Computed values

crystal & space group & case & method & remark & atomic volume [Å³/atom] & experiment \\
\hline
Zr4Se3Te5 & Cm & - & r2SCAN+rVV10 & - & 29.7 & - \\
ordered Zr$_{0.5}$Ti$_{0.5}$O$_{2}$ & P2$_{1}$ & - & DFT-PBEsol & - & 10.2 & - \\
Mn$_{2}$LaSr$_{2}$O$_{7}$ & I4mm & ferromagnetically ordered & DFT-r2SCAN & - & 12.5 & - \\
Au2CdSiSe3Te & Cm & at 0.5 GPa & DFT-r2SCAN & - & 26.0 & - \\
Pt2AgCuAl6 & P3m1 & - & MACE-MPA-0 (machine-learned potential) & - & 16.3 & - \\
Cd$_{4}$RbP$_{2}$As & R-3m & - & PET-OMat-S (machine-learned potential) & - & 26.9 & - \\
BiSc$_{3}$S$_{2}$ & Immm & - & DFT-r2SCAN & - & 20.9 & - \\
CoRuLaSi$_{2}$ & I-4m2 & - & DFT-r2SCAN & - & 17.0 & - \\
NbPt3 & P21/m & -1.2% biaxial strain in the (010) plane & DFT-r2SCAN & - & 15.5 & unstrained NbPt3 (P21/m): volume = 15.35 Å³/atom (diffraction) \\
MoF$_{6}$ (molybdenum(VI) fluoride) & Im-3m & P = 6 GPa & rev-vdW-DF2 & - & 14.9 & MoF6 (Pnma) at ambient pressure: volume = 14.84 Å³/atom (diffraction) \\
Cu$_{2}$Ir$_{4}$TiZr & P4/mmm & biaxially strained by -1% in the (100) plane & MACE-MPA-0 (machine-learned potential) & - & 14.5 & - \\
Sn4Mg4TeSSe6 & No. 8 & - & DFT-PBEsol & - & 27.2 & - \\
HfOSe & P4/nmm & biaxially strained by -2.25% in the (110) plane & MACE-MPA-0 (machine-learned potential) & - & 14.2 & - \\
Ti$_{2}$ZrSr$_{3}$O$_{9}$ & Cmmm & P = 6 GPa & LAK & - & 12.6 & - \\
Al$_{6}$GaNAs$_{6}$ & Cm & - & MACE-MPA-0 (machine-learned potential) & - & 21.2 & - \\
Sb$_{2}$AsTe & P2/m & P2/m-type order, 67% pairs of dissimilar atoms & PET-MAD-S 1.6 (machine-learned potential) & doubtful & 27.9 & - \\